{"formula": "orthorhombic PbSi3CGe3", "sg": "No. 38", "case": "biaxial ε_∥ = +1.5%, (010) plane", "xc": "HSE12s", "volume [Å³/atom]": 19.3}
{"formula": "LiAlS2", "sg": "I-42d", "xc": "PET-OMAD-S (machine-learned potential)", "volume [Å³/atom]": 19.5}
{"formula": "tetragonal LiNa3Cs4Se4", "sg": "No. 121", "xc": "PET-OMAD-S+D3(BJ) (machine-learned potential)", "volume [Å³/atom]": 29.4}
{"formula": "trigonal lanthanum oxyselenide", "sg": "No. 164", "case": "under 1 GPa", "xc": "optB88-vdW", "volume [Å³/atom]": 20.6, "observed": "La2O2Se (P-3m1) at ambient pressure: volume = 20.44 Å³/atom (diffraction)"}
{"formula": "monoclinic PtSn2S6", "sg": "No. 12", "xc": "r²SCAN+rVV10", "volume [Å³/atom]": 21.7}
{"formula": "alpha-tin", "sg": "No. 227", "xc": "GFN1-xTB (tight binding)", "volume [Å³/atom]": 34.4, "observed": "volume = 34.19 Å³/atom (diffraction)"}
{"formula": "orthorhombic YInSc2N4", "sg": "No. 65", "xc": "rMS-RPBEl", "volume [Å³/atom]": 12.8}
{"formula": "InScB2N4", "sg": "I-42m", "xc": "MACE-MPA-0 (machine-learned potential)", "volume [Å³/atom]": 9.8}